DFT results

Compound  Space group  System  expt.  Method  Remark  Workfunction [eV]
CoTe2  -  (010) film, about 9 Å thick, with Se for the outermost Te  -  PBE  -  4.97
WV2MoO10 (tungsten vanadium molybdenum oxide)  P-4  two-dimensional (2D) nanosheet, 2L  -  vdW-DF-C09  -  5.60
Sr2AuC (strontium gold carbide)  -  (001) slab, film thickness ~10 Å  -  PBEsol  -  2.94
CoNi2Si6  I4/mmm  (100) surface, 7.6 Å film  -  PBEsol  -  4.81
(001)-oriented orthorhombic PtSi surface  -  8.9 Å thick  PtSi (Pnma): work function 5.4 eV (approximate mid-value of reported values)  PBEsol  -  4.85
(100)-oriented CoAuGeSi surface  Pmn21  5.4 Å thick  -  PBE  -  4.51
Ag  -  (0001) slab, thickness of about 14 Å, with substitution of the outermost Ag by In  -  PBE+rVV10L  -  3.85
Ti2Sn  P63/mmc  (11-20) surface, 9.4 Å film  -  PBE  -  3.98
(001)-oriented ordered Zr0.5Ti0.5Si2 surface  P2/c  4.3 Å thick  -  vdW-DF-C09  doubtful  3.52
ZrN (zirconium nitride)  -  (10-10) slab, thickness of about 8 Å, with substitution of the outermost Zr by Mo  -  vdW-DF-C09  -  3.64
Pt2Si3 (platinum silicide)  P63/mmc  (0001)-oriented surface, 12.0 Å thick  -  PBEsol  -  4.39
1T-TaSe2  -  two-dimensional (2D) nanosheet, 3L  TaSe2 (P63/mmc): work function 5.5 eV (film, 4 layers, in-situ ultraviolet photoemission)  PBE+D3(BJ)  -  4.75
InAuNiSn  P3m1  (11-20) surface, 4.1 Å film  -  PBEsol  -  4.33
rock-salt ScN  Fm-3m  (001) surface, 13.6 Å film  -  rev-vdW-DF2  -  3.82
WGeSi  I4mm  (100) surface, 6.6 Å film  -  PBE  -  4.85
W2MoSi6 (tungsten molybdenum silicide)  Fmmm  (100)-oriented surface, 9.1 Å thick  -  WC  -  4.25
Fe2AsCl  P4mm  two-dimensional (2D) nanosheet, 2L  -  LDA  doubtful  4.83
(010)-oriented SnSi2CGe2 surface  Imm2  5.8 Å thick  -  PBEsol+D3(BJ)  -  4.91
Ni2GeSi  Pmc21  (010) surface, 11.2 Å film  -  PBE  -  4.10
(110)-oriented rock-salt HfN surface  -  6.4 Å thick  HfN (Fm-3m): work function 3.7 eV  PBE  -  3.41
NbMoSe4 (niobium molybdenum selenide)  -  two-dimensional (2D) nanosheet  -  PBEsol  -  5.51
V2MoRu  Fm-3m  (110) surface, 8.5 Å film  -  r²SCAN  -  4.70
(0001)-oriented C40 NbSi2 surface  P6422  4.4 Å thick  NbSi2 (P6222): work function 4.34 eV  PBE  -  4.34
Nb  Im-3m  (111) surface, 3.8 Å film  work function 4.08 eV ((111) face)  optB88-vdW  -  4.08
RuO2  P42/mnm  (001) surface, 7.7 Å film  RuO2 (P42/mnm): work function 5 eV (approximate, electrode)  RPBE  -  4.14
LiAg2Cd  -  (110) film, about 9 Å thick, with Pb for the outermost Cd  -  rev-vdW-DF2  -  4.03
(111)-oriented intermetallic PdAl2 surface  Fm-3m  6.9 Å thick  -  PBE  -  4.21
(100)-oriented CrGeTe2 surface  Pnnm  10.2 Å thick  -  LDA  -  4.65
Cu2NiSn  Cmcm  (001) surface, 4.3 Å film  -  RPBE  -  4.29
NbS2 (niobium sulfide)  P63mc  two-dimensional (2D) nanosheet, 2L  -  PBE+D3(BJ)  -  5.36
ThGeTe  I4/mmm  (100) surface, 8.3 Å film  -  PBEsol  doubtful: the cells may differ in a second way, such as a distortion that only some of them made, so their differences needn't come from the stated change  4.46
(100)-oriented intermetallic MgAl2 surface  Cmcm  6.2 Å thick  -  PBE  -  4.12